According to GLLB-SC, rock-salt CaS (ε_[001] = +2%, uniaxial) has a calculated bandgap of 4.80 eV. In experiments on unstrained CaS (Fm-3m), the band gap is 4.43 eV (roughly, an indirect gap between Γ and X, at an unstated temperature).
At the DFT-PBE level, Pt3Ir3Ti2B2 [P4mm] (at a pressure of 3 GPa) shows a calculated bandgap of 0.00 eV.
At the DFT (LDA) level, Ga4Sb3As [Cm] shows a calculated bandgap of 0.00 eV. Experiment gives GaAs0.25Sb0.75 (alloy, F-43m) a band gap of 0.68 eV (polycrystal, 300 K, optical).
According to optB88-vdW, ZrRuPBr [Pmm2] has a calculated bandgap of 0.00 eV.
At the DFT-PBEsol level, Ti2HfN3 [P-3m1] (biaxial ε∥ = +1.6%, (11-20) plane) shows a calculated bandgap of 0.00 eV.
According to DFT-r2SCAN, Hf2Nb3N5 [R-3m] (at 20 GPa) has a calculated bandgap of 0.00 eV.
According to LDA+SOC, Pb3Si5Ge8 [Pmm2] has a calculated bandgap of 0.00 eV.
According to DFT-PBEsol, Pt2SrCaO6 [P-6m2] has a calculated bandgap of 1.51 eV.
According to r²SCANh, lonsdaleite Ge has a calculated bandgap of 0.50 eV.
At the rVV10 level, Ca2OsNaO6 [Fm-3m] shows a calculated bandgap of 0.00 eV.
According to DFT (LDA), ScInAl2O6 [R3] has a calculated bandgap of 3.25 eV.
At the DFT-r2SCAN level, Ru5Nb2Ti3 [P2/m] (uniaxial [100] strain of +1.6%, laterally clamped) shows a calculated bandgap of 0.00 eV.